Simulation summary

crystal, symmetry, functional, remark, result, expt.
Ca4HfNb3N8, R-3m, PET-OMat-S (machine-learned potential), -, elastic constant C44 126.9 GPa; Poisson's ratio (Hill average) 0.207, -
tetragonal CePdAl3, -, PET-OMat-S (machine-learned potential), -, elastic constant C44 46.00 GPa; Poisson's ratio (Hill average) 0.291; longitudinal speed of sound in a polycrystal 5.078 km/s; transverse speed of sound in a polycrystal 2.758 km/s; elastic Debye temperature 338.7 K, -
MgCdZnSe3, P63mc, MACE-MPA-0 (machine-learned potential), -, elastic constant C44 14.77 GPa; Poisson's ratio (Hill average) 0.330; longitudinal speed of sound in a polycrystal 3.921 km/s; transverse speed of sound in a polycrystal 1.977 km/s; elastic Debye temperature 219.8 K, -
Cs2OsO4, I-42m, DFT-r2SCAN, -, elastic constant C44 1.78 GPa; Poisson's ratio (Hill average) 0.410; longitudinal speed of sound in a polycrystal 2.079 km/s; transverse speed of sound in a polycrystal 0.811 km/s; elastic Debye temperature 89.43 K, -
Na2ScO6I, R-3, MACE-MPA-0 (machine-learned potential), -, elastic constant C44 42.32 GPa; Poisson's ratio (Hill average) 0.267; longitudinal speed of sound in a polycrystal 6.371 km/s; transverse speed of sound in a polycrystal 3.591 km/s; elastic Debye temperature 516.9 K, -
Pt2Ni3Cu, P4/mmm, EAM (force field), -, elastic constant C44 90.31 GPa; Poisson's ratio (Hill average) 0.356; longitudinal speed of sound in a polycrystal 4.182 km/s; transverse speed of sound in a polycrystal 1.978 km/s; elastic Debye temperature 288.6 K, -
KCrOsO6, P312, MACE-MPA-0 (machine-learned potential), not the ground state, elastic constant C44 9.55 GPa; Poisson's ratio (Hill average) 0.322; longitudinal speed of sound in a polycrystal 4.011 km/s; transverse speed of sound in a polycrystal 2.055 km/s; elastic Debye temperature 273.6 K, -
YZrB4, P6/mmm, PET-MAD-S 1.6 (machine-learned potential), -, elastic constant C44 167.5 GPa; Poisson's ratio (Hill average) 0.113; longitudinal speed of sound in a polycrystal 8.072 km/s; transverse speed of sound in a polycrystal 5.332 km/s; elastic Debye temperature 776.5 K, -
Ta2NbMo5, I4/mmm, SevenNet-l3i5 (machine-learned potential), -, elastic constant C44 48.32 GPa; Poisson's ratio (Hill average) 0.404; longitudinal speed of sound in a polycrystal 5.164 km/s; transverse speed of sound in a polycrystal 2.073 km/s; elastic Debye temperature 273.6 K, -
W4Rh5Zn, P4/mmm, PET-MAD-S 1.6 (machine-learned potential), -, elastic constant C44 138.7 GPa; Poisson's ratio (Hill average) 0.308; longitudinal speed of sound in a polycrystal 5.088 km/s; transverse speed of sound in a polycrystal 2.680 km/s; elastic Debye temperature 367.0 K, -
chalcopyrite ZnSiP2, I-42d, DFT-PBEsol, -, elastic constant C44 71.68 GPa; Poisson's ratio (Hill average) 0.251; longitudinal speed of sound in a polycrystal 6.948 km/s; transverse speed of sound in a polycrystal 4.007 km/s; elastic Debye temperature 499.0 K, "Debye temperature = 445.2 K (calorimetric, extrapolated to 0 K)"
Ti2Ag5, I4/mmm, EAM (force field), -, elastic constant C44 47.39 GPa; Poisson's ratio (Hill average) 0.364; longitudinal speed of sound in a polycrystal 3.994 km/s; transverse speed of sound in a polycrystal 1.848 km/s; elastic Debye temperature 239.0 K, -
RuNi3Cu2, P3m1, DFT-r2SCAN, doubtful, elastic constant C44 79.36 GPa; Poisson's ratio (Hill average) 0.314; longitudinal speed of sound in a polycrystal 5.801 km/s; transverse speed of sound in a polycrystal 3.022 km/s; elastic Debye temperature 446.0 K, -
Pd3NiS4, P42/m, MACE-MPA-0 (machine-learned potential), -, elastic constant C44 21.77 GPa; Poisson's ratio (Hill average) 0.377; longitudinal speed of sound in a polycrystal 4.994 km/s; transverse speed of sound in a polycrystal 2.222 km/s; elastic Debye temperature 288.2 K, -
SrScAu2Zn2, C2/m, SevenNet-l3i5 (machine-learned potential), -, elastic constant C44 11.46 GPa; Poisson's ratio (Hill average) 0.377; longitudinal speed of sound in a polycrystal 3.072 km/s; transverse speed of sound in a polycrystal 1.366 km/s; elastic Debye temperature 163.1 K, -
Ni3Cu2Al, P-3m1, PET-OMat-S (machine-learned potential), -, elastic constant C44 61.04 GPa; Poisson's ratio (Hill average) 0.313; longitudinal speed of sound in a polycrystal 5.752 km/s; transverse speed of sound in a polycrystal 3.003 km/s; elastic Debye temperature 444.1 K, -
Ca3Pd2Ga3Ge, P-62m, DFT-PBEsol, -, elastic constant C44 38.51 GPa; Poisson's ratio (Hill average) 0.293; longitudinal speed of sound in a polycrystal 4.341 km/s; transverse speed of sound in a polycrystal 2.349 km/s; elastic Debye temperature 287.8 K, -
MgMn2F6, R-3, MACE-MPA-0 (machine-learned potential), -, elastic constant C44 19.56 GPa; Poisson's ratio (Hill average) 0.298; longitudinal speed of sound in a polycrystal 5.062 km/s; transverse speed of sound in a polycrystal 2.715 km/s; elastic Debye temperature 352.4 K, -
Sc3ZnGa3Ge2, P-62m, PET-OMat-S (machine-learned potential), -, elastic constant C44 33.99 GPa; Poisson's ratio (Hill average) 0.308; longitudinal speed of sound in a polycrystal 4.668 km/s; transverse speed of sound in a polycrystal 2.457 km/s; elastic Debye temperature 311.2 K, -
Y2NiAl4Si2, I4/mmm, PET-OMat-S (machine-learned potential), -, elastic constant C44 52.47 GPa; Poisson's ratio (Hill average) 0.249; longitudinal speed of sound in a polycrystal 6.387 km/s; transverse speed of sound in a polycrystal 3.693 km/s; elastic Debye temperature 465.2 K, -
BaIr2PdGa4, R-3m, SevenNet-l3i5 (machine-learned potential), -, elastic constant C44 27.04 GPa; Poisson's ratio (Hill average) 0.353; longitudinal speed of sound in a polycrystal 3.503 km/s; transverse speed of sound in a polycrystal 1.668 km/s; elastic Debye temperature 208.7 K, -
Fe4CoAl, P4/mmm, PET-OMat-S (machine-learned potential), -, elastic constant C44 112.7 GPa; Poisson's ratio (Hill average) 0.254; longitudinal speed of sound in a polycrystal 5.728 km/s; transverse speed of sound in a polycrystal 3.292 km/s; elastic Debye temperature 480.4 K, -
Ag2Cu7, I4/mmm, MACE-MPA-0 (machine-learned potential), -, elastic constant C44 62.39 GPa; Poisson's ratio (Hill average) 0.361; longitudinal speed of sound in a polycrystal 4.223 km/s; transverse speed of sound in a polycrystal 1.971 km/s; elastic Debye temperature 278.1 K, -
BaZnAl2, R-3m, PET-MAD-S 1.6 (machine-learned potential), -, elastic constant C44 26.73 GPa; Poisson's ratio (Hill average) 0.255; longitudinal speed of sound in a polycrystal 4.271 km/s; transverse speed of sound in a polycrystal 2.450 km/s; elastic Debye temperature 274.0 K, -
Ge3C, R-3m, MACE-MPA-0 (machine-learned potential), -, elastic constant C44 13.63 GPa; Poisson's ratio (Hill average) 0.361; Vickers hardness (empirical estimate) 3.015 GPa; longitudinal speed of sound in a polycrystal 4.090 km/s; transverse speed of sound in a polycrystal 1.906 km/s; elastic Debye temperature 246.7 K, -
LaYBC2, I4mm, PET-OMat-S (machine-learned potential), -, elastic constant C44 1.20 GPa; Poisson's ratio (Hill average) 0.376, -
RhAg8, I4/mmm, PET-OMAD-S (machine-learned potential), -, elastic constant C44 59.80 GPa; Poisson's ratio (Hill average) 0.349; longitudinal speed of sound in a polycrystal 4.057 km/s; transverse speed of sound in a polycrystal 1.952 km/s; elastic Debye temperature 258.0 K, -
CrPt3, P63/mmc, MACE-MPA-0 (machine-learned potential), -, elastic constant C44 73.10 GPa; Poisson's ratio (Hill average) 0.321; longitudinal speed of sound in a polycrystal 4.504 km/s; transverse speed of sound in a polycrystal 2.313 km/s; elastic Debye temperature 312.6 K, -
Co3Ni2Si10, I4/mmm, SevenNet-0 (machine-learned potential), -, elastic constant C44 27.09 GPa; Poisson's ratio (Hill average) 0.443, -
Mg2GeO4, P-3m1, DFT-HSE06, -, elastic constant C44 67.42 GPa; Poisson's ratio (Hill average) 0.266; longitudinal speed of sound in a polycrystal 7.162 km/s; transverse speed of sound in a polycrystal 4.043 km/s; elastic Debye temperature 601.9 K, "Mg2GeO4 (Pnma): longitudinal speed of sound = 7.4 km/s (polycrystal, 98.3% dense, 293 K, ultrasonic); Mg2GeO4 (olivine structure, Pnma): transverse speed of sound = 4.22 km/s (polycrystal, bulk density 3.97 g/cm3)"
Hf6Nb6SnSi3, R-3, MACE-MPA-0 (machine-learned potential), -, elastic constant C44 80.86 GPa; highest zone-centre vibration of the computed cell 246.4 cm⁻¹; energy of mixing from Hf3Nb3Si2 and Hf3Nb3Sn2 in the R-3 structure 10.58 meV/atom; Poisson's ratio (Hill average) 0.293; longitudinal speed of sound in a polycrystal 4.892 km/s; transverse speed of sound in a polycrystal 2.645 km/s, -
RhPt2Al3, P4/mmm, PET-OMAD-S (machine-learned potential), -, elastic constant C44 86.07 GPa; Poisson's ratio (Hill average) 0.384; longitudinal speed of sound in a polycrystal 4.697 km/s; transverse speed of sound in a polycrystal 2.037 km/s; elastic Debye temperature 284.9 K, -